First-principles data

When TiZr2MoB8 (Pmmm) is calculated with PET-OMat-S (machine-learned potential), the compression modulus is 249 GPa.
When La<sub>2</sub>CoNiS<sub>6</sub> (R-3) is calculated with MACE-MPA-0 (machine-learned potential), the ΔH<sub>f</sub> is -1.15 eV/atom.
When rock-salt CdTe (Fm-3m) is calculated with GGA-PBE, the DOS near E<sub>F</sub> (about ±0.2 eV) is 0.440 states/eV per atom, the ⟨v<sub>F</sub>⟩ is 5.422 10⁵ m/s, the Hill-averaged shear modulus G<sub>H</sub> is 19.40 GPa, the VRH-averaged elastic modulus E is 51.13 GPa, the elastic modulus C<sub>11</sub> is 83.12 GPa and the elastic modulus C<sub>12</sub> is 28.73 GPa. Experimentally, CdTe (F-43m) has a shear modulus of 14.2 GPa. Experimentally, CdTe (zincblende, F-43m) has a Young's modulus of 37 GPa.
When Ag<sub>2</sub>Cl (P-3m1) is calculated with r2SCAN+rVV10, the DOS near E<sub>F</sub> (about ±0.2 eV) is 0.160 states/eV per atom and the ⟨v<sub>F</sub>⟩ is 9.015 10⁵ m/s.
When chalcopyrite AgGaS2 (I-42d) is calculated with PET-MAD-S 1.6 (machine-learned potential), the V/N is 21.5 Å³ per atom. As measured, it has a volume of 21.15 Å³/atom (diffraction).
When B2 ZrRu is calculated with AM05, the V/N is 16.8 Å³ per atom. As measured, it has a volume of 17.16 Å³/atom (diffraction).
When Hf5CN4 (R-3m) is calculated with GGA-PBEsol, the DOS near E<sub>F</sub> (about ±0.2 eV) is 0.272 states/eV per atom.
We ran PET-OMat-S (machine-learned potential) on KScN<sub>2</sub>I<sub>2</sub> (P4/mbm) and found that its softest optical mode frequency at q = 0 (negative if unstable) is -59.18 1/cm.
When Ta2AuAg (Pmmm) is calculated with GGA-PBE, the DOS near E<sub>F</sub> (about ±0.2 eV) is 0.778 states/eV per atom and the ⟨v<sub>F</sub>⟩ is 4.812 10⁵ m/s.
We ran GGA-PBEsol on C (Fd-3m) (+1% biaxial strain in the (111) plane, other dimensions held) and found that its calculated E<sub>g</sub> (direct) is 5.398 eV. When unstrained C (diamond, Fd-3m) is measured, the smallest direct gap is 7.3 eV (Γ25'v to Γ15c).
When CoMnO3 (R-3) (+1.5% uniaxial strain along [0001]) is calculated with GGA-PBEsol, the unit-cell edge length a is 4.791 Å, the c lattice constant is 13.86 Å, the ρ is 5.856 g cm⁻³, the mean NN distance is 1.873 Å, the shortest O–neighbor distance in the first coordination shell is 1.858 Å and the maximum distance from O to its first-shell neighbors is 2.120 Å. Measurements on unstrained CoMnO3 (ilmenite, R-3) find a = 4.933, c = 13.71 Å (298 K).
We ran LDA on Ge<sub>9</sub>Si (R3m) and found that its calculated E<sub>g</sub> (direct) is 0.188 eV.
We ran rSCAN on L12 TiPd<sub>3</sub> (Pm-3m) (remark: doubtful) and found that its DOS near E<sub>F</sub> (about ±0.2 eV) is 0.334 states/eV per atom.
We ran GGA-PBE on Ba2SnTiO6 (P4mm) and found that its ΔH<sub>f</sub> is -2.62 eV/atom.
When an isolated sheet of titanium ditelluride (TiTe<sub>2</sub>) is calculated with GGA-PBEsol, the DOS near E<sub>F</sub> (about ±0.2 eV) is 0.475 states/eV per atom.
When beta-copper pyrophosphate (C2/m) (pressurized to 6 GPa) is calculated with GGA-PBEsol, the maximum distance from O to its first-shell neighbors is 1.568 Å and the ΔV/V<sub>0</sub> is -6.081 %.
We ran PBE+D3(BJ) on InGaSeTe (P-6m2) (remark: doubtful: the gap is so narrow that the bands may be inverted) and found that its average electron effective mass is 0.05 m_0.
When TaNbC<sub>2</sub> (P-6) (-2% (10-10) biaxial strain) is calculated with GGA-PBE, the DOS near E<sub>F</sub> (about ±0.4 eV) is 0.584 states/eV per atom.
When WTaSe3Te (P3m1) (-2.4% uniaxial strain along [11-20], other dimensions held) is calculated with PBE+D3(BJ), the DOS near E<sub>F</sub> (about ±0.2 eV) is 0.723 states/eV per atom, the strain-induced change in total energy is 5.107 meV per atom and the uniaxial tensile stress (negative in compression) is -2.189 GPa.
We ran revPBE+D3 on zinc-blende cadmium sulfide (+1.5% uniaxial deformation along [111]) and found that its softest optical mode frequency at q = 0 (negative if unstable) is 243.9 1/cm.
When Ga<sub>2</sub>AsSb (P3m1) (using the In<sub>2</sub>AsSb cell parameters) is calculated with PBE+D4, the calculated E<sub>gap</sub> is 0.00 eV. In experiments on unstrained GaAs0.5Sb0.5 (alloy, F-43m), the band gap is 0.81 eV.
We ran AM05 on HfZrN<sub>2</sub> (P-6m2) (+1% uniaxial deformation along [1-100]) and found that its DOS near E<sub>F</sub> (about ±0.2 eV) is 0.267 states/eV per atom.
When Sr<sub>4</sub>Co<sub>2</sub>O<sub>7</sub> (Cmce) is calculated with PBE+U, the maximum spin magnetic moment on a single atom is 1.950 μ_B.
We ran GGA-PBE on In3NPAs (Cm) (+1.6% uniaxial strain along [001], other dimensions held) and found that its strain-induced change in total energy is 1.561 meV per atom and its uniaxial tensile stress (negative in compression) is 1.430 GPa.